DFT results

## Al5NiCo4 (P4/m, #83), -2.4% biaxial strain in the (001) plane
GGA-PBE results
volume: 11.6 Å³ per atom

## AlIn2N3 (P63mc, #186)
optB88-vdW results
calculated smallest direct gap: 0.414 eV

## Mg2GeSiN4 (P21, #4), -0.5% biaxial strain in the (010) plane
GGA-PBEsol results
lattice constant a: 5.363 Å
lattice constant b: 5.089 Å
lattice constant c: 6.517 Å
density: 3.834 g/cm³
mean distance to the nearest neighbour: 1.849 Å
shortest distance from Si to its first shell of neighbours: 1.746 Å

## SnSSe, 2D form
MS2 results
remark: doubtful
electron affinity: 4.90 eV

## Sn2MgO3, 2D form
MACE-MPA-0 (machine-learned potential) results
formation energy: -1.69 eV per atom

## M-YTaO4 (C2/c)
GGA-PBE results
remark: doubtful: it includes the strain energy of another functional's geometry
formation energy: -3.31 eV per atom
experimental value: formation enthalpy -2067 kJ/mol (powder, 298 K, oxide melt solution calorimetry)

## Fe4Ni (R-3m)
r²SCAN results
net magnetic moment: 2.40 μB per atom
experimental value: Fe0.8Ni0.2 (alloy): saturation moment per atom 2.22 μB

## α-quartz SiO2 (P3121, #152)
GGA-PBE results
lattice constant a: 5.025 Å
lattice constant c: 5.519 Å
density: 2.480 g/cm³
mean distance to the nearest neighbour: 1.636 Å
shortest distance from O to its first shell of neighbours: 1.636 Å
longest distance from O to its first shell of neighbours: 1.639 Å
experimental value: a = 4.916, c = 5.405 Å (diffraction), density 2.65 g/cm³ (α-quartz (low quartz))

## Pb6GaBi (R-3m)
r²SCAN results
calculated band gap: 0.00 eV

## β-CuCl, +1% uniaxial strain along [1-100]
HSE results
calculated band gap: 2.37 eV
experimental value: unstrained CuCl (F-43m): band gap 3.4 eV

## Sn2GeSiO8 (C2/m)
r²SCAN results
hole mass (harmonic mean over directions): 1.392 m_e

## Ge2Mn2O5 (P-3m1, #164)
LDA results
net magnetic moment: 0.63 μB per atom

## GeSiO4 (P-421m, #113), +2% biaxial strain in the (001) plane
HSE06@PBE results
calculated smallest direct gap: 4.731 eV

## cubic TiCaO3 (Pm-3m, #221)
WC results
remark: doubtful
hole mass (harmonic mean over directions): 1.151 m_e

## Cu2TlBr3 (Cmcm, #63)
AM05 results
volume: 27.4 Å³ per atom

## tetragonal ZrO2, -1.2% biaxial strain in the (110) plane
GGA-PBE results
strain normal to the (110) plane: 0.488 %

## GaInO3 (R32, #155)
HSE06@PBE results
calculated band gap: 3.20 eV
experimental value: GaInO3 (β-Ga2O3 type, C2/m): band gap 3.3 eV (approximate)

## NbTaB2 (R-3m, #166)
MACE-MPA-0 (machine-learned potential) results
bulk modulus: 288 GPa

## Sr2NaSiI (P4mm, #99), -1% uniaxial strain along [001]
r²SCAN results
volume: 43.1 Å³ per atom

## ZrHfGe2Se8 (C222, #21), at 2 GPa
GGA-PBEsol results
density of states within about 0.4 eV of the Fermi level: 0.585 states/eV per atom

## ZnSnO2 (P4mm, #99)
SCAN results
calculated band gap: 1.69 eV

## ScInO3 (Pm-3m, #221)
r²SCAN results
remark: doubtful
formation energy: -1.99 eV per atom

## fluorite CdF2 (Fm-3m)
rev-vdW-DF2 results
lowest optical phonon at the zone centre (negative if imaginary): 192.8 cm⁻¹

## GaInSeTe (Fmmm, #69)
GGA-PBEsol results
lowest optical phonon at the zone centre (negative if imaginary): -48.59 cm⁻¹